DFT results

DFT-r2SCAN gives WZn6 (Fm-3m) a V/N of 15.8 Å³/atom.
DFT-r2SCAN predicts that Fe2CrCSn (P4/mmm) has a V/N of 12.4 Å³/atom.
CHGNet 0.3.0 (machine-learned potential) predicts that D023 MnPd3 (I4/mmm) ((100) plane strained biaxially by +2%) has a V/N of 15.3 Å³/atom. As measured, unstrained MnPd3 (I4/mmm) has a volume of 14.83 Å³/atom (diffraction).
PET-MAD-S 1.6 (machine-learned potential) gives Cu3Se2 (R32) (at 8 GPa) a V/N of 15.4 Å³/atom. In the lab, Cu3Se2 (P-421m) at ambient pressure shows a volume of 17.56 Å³/atom (diffraction).